Zr2Ti2C3N [R-3m] was studied in DFT-r2SCAN, where its heat of formation equals -1.23 eV per atom. The (11-20) surface of KHoS2 [R-3m] (8.0 Å thick) was studied in DFT-PBEsol (remark: not the ground state), where its surface energy γ equals 0.69 J m⁻². Zn4Ge4TeSe3 [P3m1] was studied in DFT-HSE06 (remark: doubtful: this method may have relaxed the cell to another structure than the given one), where its G_VRH equals 9.26 GPa, its modulus of elasticity (Hill average) equals 23.34 GPa, its C11 equals 24.67 GPa, its C12 equals 10.10 GPa, its C13 equals 11.33 GPa and its C33 equals 33.19 GPa. A neutral calcium-on-tin antisite defect in CaZnSn [F-43m] (24-atom cell, μi = μi(pure element)) was studied in r2SCAN+SOC, where its E_f equals 2.75 eV. When BaRuO3 (R-3m) is measured, the volume is 13.78 Å³/atom (diffraction). Within DFT-PBEsol, four-layer hexagonal barium ruthenate is found to have a cell volume per atom of 13.3 Å³/atom. Within DFT-PBEsol, the (110) surface of Ba3Au3Ag2 [Cmcm] (8.8 Å thick) is found to have a surface energy γ of 0.64 J m⁻². Within DFT-PBEsol, the (110) surface of TiNb2Mo [Fm-3m] (9.1 Å thick) is found to have a surface energy γ of 2.35 J m⁻². An indium atom occupying an aluminum lattice site (next to 1 C and 3 N) in Al6C3N2 [R-3m] (1 out of 18) was studied in DFT-HSE06, where its energy of substitution equals 2.39 eV. Within DFT-r2SCAN, a chlorine atom occupying a tellurium lattice site (site 6 of 7) in CdZn6Te7 [R3m] (Cl doping level: 14.3%) is found to have a lattice constant a of 4.383 Å, a lattice parameter c of 73.67 Å, a mean distance between the dopant and its 4 nearest neighbours of 2.605 Å and a relative change in volume per atom of -0.984 %. Within DFT-r2SCAN, P substituting for Te (next to 3 Cd and 1 Hg) in MgCdHg3Te5 [Cm] (1 in 15) is found to have an energy of substitution of 1.42 eV. Within DFT-PBEsol, a titanium atom occupying a ruthenium lattice site in RuCuO4 [Pnc2] (1 out of 4) is found to have a DOS near EF (about ±0.4 eV) of 0.611 states/eV per atom, a spin polarization P close to the Fermi level of -3.40 %, a total magnetization of the cell of 0.939 Bohr magnetons and a largest on-site spin moment of 0.314 Bohr magnetons. The (010) surface of BaPd2SnSb [P21/m] (9.3 Å thick) was studied in BEEF-vdW (remark: doubtful), where its DOS near EF (about ±0.2 eV) equals 0.687 states/eV per atom. ScIn2AlGaN5 [Cm] was studied in DFT (LDA), where its electron band mass equals 0.24 m_e. Within PET-OMat-S (machine-learned potential), KRbReBr6 [F-43m] (remark: not the ground state) is found to have a bulk modulus B0 of 9 GPa. Within DFT-r2SCAN, VWPd [P4/nmm] is found to have a cell volume per atom of 14.7 Å³/atom. SmNi2Si2 [I4/mmm] was studied in r2SCAN+SOC, where its net magnetization equals 1.18 μB per atom.